compound	space group	case	method	remark	result	measured
Hg$_2$STe	P3m1, No. 156	-	PBEsol	doubtful	G$_{VRH}$ 12.86 GPa; aggregate Young's modulus Y (VRH) 35.39 GPa; elastic stiffness constant C$_{11}$ 64.70 GPa; elastic stiffness constant C$_{12}$ 40.08 GPa; elastic stiffness constant C$_{13}$ 34.20 GPa; elastic stiffness constant C$_{33}$ 82.36 GPa	-
rock-salt silicon carbide	Fm-3m, No. 225	-	LAK	doubtful: it includes the strain energy of another functional's geometry	ΔE relative to R3m 915.4 meV/atom	-
Na$_4$BaS$_2$Br$_2$	P4/mmm, No. 123	-	PBEsol	doubtful: the cell is unstable against strain in DFT	K$_0$ 22 GPa	-
Mo5B2Si	I4/mcm	at 7.5 GPa	PET-MAD-S 1.6 (machine-learned potential)	-	average volume per atom 12.2 A^3/atom	Mo5B2Si (I4/mcm) at ambient pressure: volume = 12.47 Å³/atom (diffraction)